Computed values

ScRh6C2S2 (space group Pm), +1% biaxial strain in the (100) plane | TPSS | DOS within ~0.4 eV of EF: 0.572 states/eV per atom
CdPbSSe (space group No. 160) | DFT (PBEsol) | electron band mass: 0.21 m0
MnBi2SnO6 (space group Cm) | DFT-LDA (remark: doubtful: it includes the strain energy of another functional's geometry) | E_f: -1.38 eV per atom
AgNaKI3 (space group No. 25) | DFT (PBEsol) (remark: doubtful) | harmonic average of the effective mass of holes over crystal directions: 1.173 m0
anatase TiO2 (space group I41/amd), +1% biaxial strain in the (001) plane | PBE0 | computed minimum direct energy gap: 4.655 eV [observed: unstrained TiO2 (anatase, I41/amd): smallest direct gap 3.5 eV]
AlMo3 (space group No. 225), lattice fixed to that of Cu3Al | DFT (PBEsol) | computed energy band gap: 0.00 eV [observed: unstrained AlMo3 (Pm-3n): band gap 0 eV (a metal, no gap)]
CdGeTi2O6 (space group No. 146) | DFT (PBE) | stiffness matrix element C33: 109.1 GPa | stiffness matrix element C44: 16.72 GPa | Poisson's ratio (Voigt–Reuss–Hill average): 0.369 | isotropic aggregate VP: 5.465 km s⁻¹ | vt (polycrystal): 2.487 km s⁻¹ | elastic-constant Debye temperature TD: 359.1 K
GeAs2S2Te2 (space group I-4m2) | DFT (PBEsol) | E_f: 0.08 eV per atom
InYN2 (space group No. 65) | DFT (PBEsol) | V/N: 13.5 Å^3/atom
ordered Ni2Ge0.5Si0.5 (space group No. 12), under 6 GPa | DFT (PBEsol) | a-axis length: 6.663 Å | cell parameter along the b axis: 3.586 Å | unit-cell parameter c: 6.698 Å | ρ: 7.627 g/cm³ | ⟨dNN⟩: 2.255 Å | average Ni-site bond length (10 nearest neighbors): 2.496 Å
ordered Cd0.5Hg0.5I2 (space group No. 115) | DFT-LDA | lowest optical phonon frequency at Γ (imaginary shown as negative): 20.71 cm⁻¹
GeSi3C3Sn (space group P3m1), at 4 GPa | GFN1-xTB (tight binding) | V/N: 13.5 Å^3/atom
Ni2Lu3Ge2 (space group No. 57) | DFT (PBE) | a-axis length: 5.484 Å | cell parameter along the b axis: 7.610 Å | unit-cell parameter c: 12.43 Å
Cu6PtRh (space group No. 187), ε_biax = +2% in the (10-10) plane | SevenNet-l3i5 (machine-learned potential) | V/N: 12.9 Å^3/atom
RuMnO3 (space group No. 161), ε_biax = +1% in the (0001) plane | CHGNet 0.3.0 (machine-learned potential) | V/N: 11.1 Å^3/atom
ordered Cd0.25Zn0.75O (space group No. 156), under biaxial strain of +1.5% in the (0001) plane, other dimensions fixed | DFT (PBEsol) | ⟨dNN⟩: 2.002 Å | shortest center-to-vertex distance in the Cd coordination polyhedron: 2.156 Å | maximum first-shell bond length around cadmium: 2.225 Å